DFT results

With r²SCAN, we obtain for Ti2MoCu (Fm-3m) a volume of 14.9 Å³ per atom.

With HSE06, we obtain for Ni2CuAl3 (P-3m1) a volume of 12.2 Å³ per atom.

With r²SCAN, we obtain for Pb2MgSSe2 (Imm2) a volume of 25.6 Å³ per atom.

With r2SCAN+SOC, we obtain for Pb2H2O2ClBr (P3m1) a volume of 19.5 Å³ per atom.

Calculations on AgSbAsF12 (P1) with BEEF-vdW yield a volume of 15.1 Å³ per atom.

Calculations on Cu2BrI (P42cm) with MACE-MPA-0+D3(BJ) (machine-learned potential) yield a volume of 26.6 Å³ per atom.

With PBEsol, we obtain for MgYPt2Si2 (P-3m1) a volume of 17.1 Å³ per atom.

With SevenNet-l3i5 (machine-learned potential), we obtain for PdTe2 (P-3m1) (-2% uniaxial strain along [11-20]) a volume of 25.2 Å³ per atom. Measurements on unstrained PdTe2 (P-3m1) find a volume of 23.90 Å³/atom (113 K, diffraction).

Calculations on Cd3SSeTe (Imm2) with r²SCAN yield a volume of 29.6 Å³ per atom.

Calculations on TiCu5Sb (P4/mmm) with PBEsol yield a volume of 14.7 Å³ per atom.

Calculations on bct silicon (I4/mmm) with PET-MAD-S 1.6 (machine-learned potential) yield a volume of 21.3 Å³ per atom. When Si (Fd-3m) is measured, the volume is 20.02 Å³/atom (diffraction).

Calculations on ordered Li3Sb0.75As0.25 (Pm-3m) with PET-OMat-S+D3(BJ) (machine-learned potential) yield a volume of 15.3 Å³ per atom.